First-principles data

Experiment gives unstrained ZnS (phase not stated) a density of 4 g/cm³ (powder, typical pigment grade). We ran DFT-PBEsol on hexagonal ZnS (space group No. 186) (biaxially strained by +3% in the (0001) plane) and found that its a is 3.902 angstrom, its c is 60.80 angstrom, its mass density is 4.037 g cm⁻³, its average nearest-neighbour interatomic distance is 2.329 angstrom, its shortest S–X distance (X in the first shell) is 2.328 angstrom and its largest S–ligand distance in the first coordination shell is 2.364 angstrom.
In experiments on unstrained IrTe2 (P-3m1), the density is 10.3 g/cm³ (X-ray density). In experiments on unstrained IrTe2 (trigonal 1T (CdI2-type), P-3m1), a = 3.932, c = 5.397 Å (single crystal, 300 K, powder XRD). We ran PBE+D3(BJ) on trigonal IrTe2 (space group No. 164) (biaxially strained by +3% in the (0001) plane) and found that its a is 4.057 angstrom, its c is 5.133 angstrom, its mass density is 10.15 g cm⁻³, its average nearest-neighbour interatomic distance is 2.680 angstrom, its shortest Te–X distance (X in the first shell) is 2.680 angstrom and its largest Te–ligand distance in the first coordination shell is 2.680 angstrom.
When ScPb2SbO6 (space group P4/mmm) (at 6 GPa) is calculated with DFT-PBE, the a is 5.710 angstrom, the c is 4.067 angstrom, the mass density is 8.481 g cm⁻³, the average nearest-neighbour interatomic distance is 2.157 angstrom, the shortest Sb–X distance (X in the first shell) is 1.951 angstrom and the largest Sb–ligand distance in the first coordination shell is 2.033 angstrom.
In the lab, Bi4Ti3O12 (orthorhombic, Aea2) at ambient pressure shows a density of 7.85 g/cm³. We ran DFT-PBE on monoclinic Bi4Ti3O12 (space group No. 12) (at p = 8 GPa) and found that its a is 5.423 angstrom, its unit-cell parameter b is 5.366 angstrom, its c is 16.32 angstrom, its mass density is 8.285 g cm⁻³, its average nearest-neighbour interatomic distance is 1.997 angstrom and its shortest O–X distance (X in the first shell) is 1.764 angstrom.
We ran PBE+D3(BJ) on tetragonal AgBiO2 (space group No. 99) and found that its a is 4.067 angstrom, its c is 3.674 angstrom, its mass density is 9.533 g cm⁻³ and its average nearest-neighbour interatomic distance is 2.287 angstrom.
We ran DFT-PBE on tetragonal Sc2Fe5CoB2 (space group No. 127) and found that its a is 8.698 angstrom and its c is 3.026 angstrom.
When WMoN2 (space group Imm2) (+1.2% uniaxial strain along [010]) is calculated with DFT-PBE, the a is 2.863 angstrom, the unit-cell parameter b is 5.827 angstrom, the c is 14.89 angstrom, the mass density is 12.35 g cm⁻³, the average nearest-neighbour interatomic distance is 2.185 angstrom and the shortest N–X distance (X in the first shell) is 2.169 angstrom.
We ran rev-vdW-DF2 on MnSnCl6 (space group R3) (+1% biaxial strain in the (0001) plane) and found that its a is 6.385 angstrom, its c is 17.44 angstrom, its mass density is 3.126 g cm⁻³, its average nearest-neighbour interatomic distance is 2.484 angstrom, its shortest Cl–X distance (X in the first shell) is 2.478 angstrom and its largest Cl–ligand distance in the first coordination shell is 2.529 angstrom.
We ran DFT-PBEsol on Fe5CoNi4 (space group P2/m) (-0.5% biaxial strain in the (001) plane) and found that its a is 4.292 angstrom, its unit-cell parameter b is 2.448 angstrom, its c is 10.26 angstrom, its mass density is 8.924 g cm⁻³, its average nearest-neighbour interatomic distance is 2.448 angstrom and its shortest Ni–X distance (X in the first shell) is 2.448 angstrom.
When Mn2SeTe (space group P-6m2) (+0.8% biaxial strain in the (0001) plane) is calculated with DFT-PBE, the a is 3.952 angstrom, the c is 6.300 angstrom, the mass density is 6.168 g cm⁻³, the average nearest-neighbour interatomic distance is 2.743 angstrom, the shortest Mn–X distance (X in the first shell) is 2.712 angstrom and the largest Mn–ligand distance in the first coordination shell is 2.932 angstrom.
When orthorhombic WMoO6 (space group No. 31) (biaxially strained by +2% in the (010) plane) is calculated with r²SCAN+rVV10, the a is 3.795 angstrom, the unit-cell parameter b is 13.41 angstrom, the c is 3.909 angstrom, the mass density is 6.275 g cm⁻³, the average nearest-neighbour interatomic distance is 1.780 angstrom and the shortest O–X distance (X in the first shell) is 1.674 angstrom.
We ran DFT-r2SCAN on monoclinic In3Ga2Al3P8 (space group No. 8) (biaxially strained by +0.75% in the (001) plane) and found that its a is 26.25 angstrom, its unit-cell parameter b is 4.004 angstrom, its c is 6.868 angstrom, its mass density is 3.753 g cm⁻³, its average nearest-neighbour interatomic distance is 2.400 angstrom and its shortest Al–X distance (X in the first shell) is 2.354 angstrom.
Measurements on ZnTiO3 (R-3) at ambient pressure find a density of 5.16 g/cm³. We ran DFT-r2SCAN on ZnTiO3 (space group Pm-3m) (at 8 GPa) and found that its a is 3.762 angstrom, its mass density is 5.030 g cm⁻³ and its average nearest-neighbour interatomic distance is 2.037 angstrom.
When orthorhombic CoPdB (space group No. 43) is calculated with DFT-PBE, the a is 8.501 angstrom, the unit-cell parameter b is 9.669 angstrom and the c is 6.314 angstrom.
We ran DFT-PBEsol on orthorhombic NbTi3C4 (space group No. 47) (biaxially strained by +2.4% in the (001) plane) and found that its a is 3.145 angstrom, its unit-cell parameter b is 4.440 angstrom, its c is 6.056 angstrom, its mass density is 5.587 g cm⁻³, its average nearest-neighbour interatomic distance is 2.176 angstrom and its shortest Ti–X distance (X in the first shell) is 2.167 angstrom.
In experiments on unstrained MgTe2 (Pa-3), a = 7.025 Å (diffraction). We ran DFT-PBE on pyrite-type MgTe2 (biaxially strained by +1.5% in the (111) plane) and found that its a is 7.154 angstrom, its mass density is 5.073 g cm⁻³, its average nearest-neighbour interatomic distance is 2.860 angstrom, its shortest Te–X distance (X in the first shell) is 2.789 angstrom, its largest Te–ligand distance in the first coordination shell is 3.012 angstrom and its strain perpendicular to the (111) plane is -1.002 %.
When an isolated sheet of Hf3S4Se2 is calculated with DFT-r2SCAN, the a is 3.682 angstrom, the unit-cell parameter b is 19.11 angstrom, the average nearest-neighbour interatomic distance is 2.564 angstrom, the thickness between the outermost atoms is 3.025 angstrom, the shortest S–X distance (X in the first shell) is 2.534 angstrom and the largest S–ligand distance in the first coordination shell is 2.553 angstrom.
Measurements on BiVO4 (I41/a) find a = 5.147, c = 11.722 Å (tetragonal scheelite type). We ran PBE+U on tetragonal scheelite BiVO4 (space group I41/a) and found that its a is 5.189 angstrom and its c is 11.73 angstrom.
We ran DFT-PBEsol on monoclinic TiTaAl6 (space group No. 12) (biaxially strained by -2% in the (001) plane) and found that its a is 9.179 angstrom, its unit-cell parameter b is 3.740 angstrom, its c is 7.704 angstrom, its mass density is 5.353 g cm⁻³, its average nearest-neighbour interatomic distance is 2.679 angstrom and its shortest Ti–X distance (X in the first shell) is 2.666 angstrom.
When Gd3TiSb5 (space group P63/mcm) is calculated with PBE+U, the a is 9.296 angstrom and the c is 6.245 angstrom.
When WMoSe2Te2 (space group P-6m2) is calculated with rev-vdW-DF2, the a is 3.412 angstrom, the c is 13.61 angstrom, the mass density is 8.384 g cm⁻³, the average nearest-neighbour interatomic distance is 2.640 angstrom, the shortest Se–X distance (X in the first shell) is 2.569 angstrom and the largest Se–ligand distance in the first coordination shell is 2.569 angstrom.
We ran DFT-PBEsol on trigonal In3Ga2AlN6 (space group No. 156) (+0.5% uniaxial strain parallel to [0001]) and found that its a is 3.330 angstrom, its c is 16.60 angstrom, its mass density is 6.198 g cm⁻³, its average nearest-neighbour interatomic distance is 2.006 angstrom, its shortest N–X distance (X in the first shell) is 1.887 angstrom and its largest N–ligand distance in the first coordination shell is 2.175 angstrom.
We ran DFT-PBEsol on monoclinic GeSi2O6 (space group No. 5) (-1.2% uniaxial strain parallel to [001]) and found that its a is 8.694 angstrom, its unit-cell parameter b is 4.929 angstrom, its c is 5.439 angstrom, its mass density is 3.203 g cm⁻³, its average nearest-neighbour interatomic distance is 1.638 angstrom and its shortest Si–X distance (X in the first shell) is 1.622 angstrom.
In the lab, PbSnS2 (teallite, GeS type, Pnma) shows a density of 6.501 g/cm³ (298 K, X-ray diffraction). We ran DFT-PBEsol on PbSnS2 (space group R-3m) and found that its a is 4.116 angstrom, its c is 20.18 angstrom, its mass density is 6.562 g cm⁻³, its average nearest-neighbour interatomic distance is 2.895 angstrom, its shortest S–X distance (X in the first shell) is 2.877 angstrom and its largest S–ligand distance in the first coordination shell is 2.946 angstrom.
When trigonal Si8C7Ge (space group No. 156) (at p = 2 GPa) is calculated with rev-vdW-DF2, the a is 3.055 angstrom, the c is 23.21 angstrom, the mass density is 3.376 g cm⁻³, the average nearest-neighbour interatomic distance is 1.916 angstrom, the shortest Ge–X distance (X in the first shell) is 2.490 angstrom and the largest Ge–ligand distance in the first coordination shell is 2.490 angstrom.
Experimentally, LaIrP (I41md) has a = 4.149, c = 14.278 Å (X-ray diffraction). We ran DFT-r2SCAN on LaIrP (space group I41md) and found that its a is 4.167 angstrom, its c is 14.27 angstrom, its mass density is 9.705 g cm⁻³, its average nearest-neighbour interatomic distance is 2.628 angstrom, its shortest Ir–X distance (X in the first shell) is 2.390 angstrom and its largest Ir–ligand distance in the first coordination shell is 2.397 angstrom.
When monoclinic SnPtSe4 (space group No. 12) is calculated with PBE+D3(BJ), the a is 12.73 angstrom, the unit-cell parameter b is 3.812 angstrom, the c is 6.581 angstrom, the mass density is 7.612 g cm⁻³, the average nearest-neighbour interatomic distance is 2.564 angstrom and the β (conventional cell) is 120.6 °.
We ran PBE+D3(BJ) on Sn2S3Se (space group P3m1) (+1.5% biaxial strain in the (0001) plane) and found that its a is 3.768 angstrom, its c is 23.17 angstrom, its mass density is 4.809 g cm⁻³, its average nearest-neighbour interatomic distance is 2.630 angstrom, its shortest Se–X distance (X in the first shell) is 2.706 angstrom and its largest Se–ligand distance in the first coordination shell is 2.709 angstrom.
We ran DFT-PBEsol on tetragonal Cu2InGaTe4 (space group No. 82) and found that its a is 6.077 angstrom, its c is 12.18 angstrom, its mass density is 6.070 g cm⁻³, its average nearest-neighbour interatomic distance is 2.590 angstrom, its shortest Te–X distance (X in the first shell) is 2.542 angstrom and its largest Te–ligand distance in the first coordination shell is 2.795 angstrom.
When trigonal Na2PF (space group No. 143) (+0.75% uniaxial strain parallel to [0001]) is calculated with DFT-PBEsol, the a is 6.527 angstrom, the c is 6.068 angstrom, the mass density is 2.135 g cm⁻³, the average nearest-neighbour interatomic distance is 2.185 angstrom, the shortest P–X distance (X in the first shell) is 1.901 angstrom and the largest P–ligand distance in the first coordination shell is 2.078 angstrom.
When rhombohedral KLiTa2O6 (space group No. 146) (at p = 3 GPa) is calculated with DFT-PBEsol, the a is 5.470 angstrom, the c is 13.78 angstrom, the mass density is 7.029 g cm⁻³, the average nearest-neighbour interatomic distance is 2.017 angstrom, the shortest Ta–X distance (X in the first shell) is 1.929 angstrom and the largest Ta–ligand distance in the first coordination shell is 2.039 angstrom.
We ran DFT-r2SCAN on orthorhombic CsLuTi2O6 (space group No. 38) (at p = 1.5 GPa) and found that its a is 7.667 angstrom, its unit-cell parameter b is 5.660 angstrom, its c is 5.781 angstrom, its mass density is 6.614 g cm⁻³, its average nearest-neighbour interatomic distance is 2.005 angstrom and its shortest Cs–X distance (X in the first shell) is 2.830 angstrom.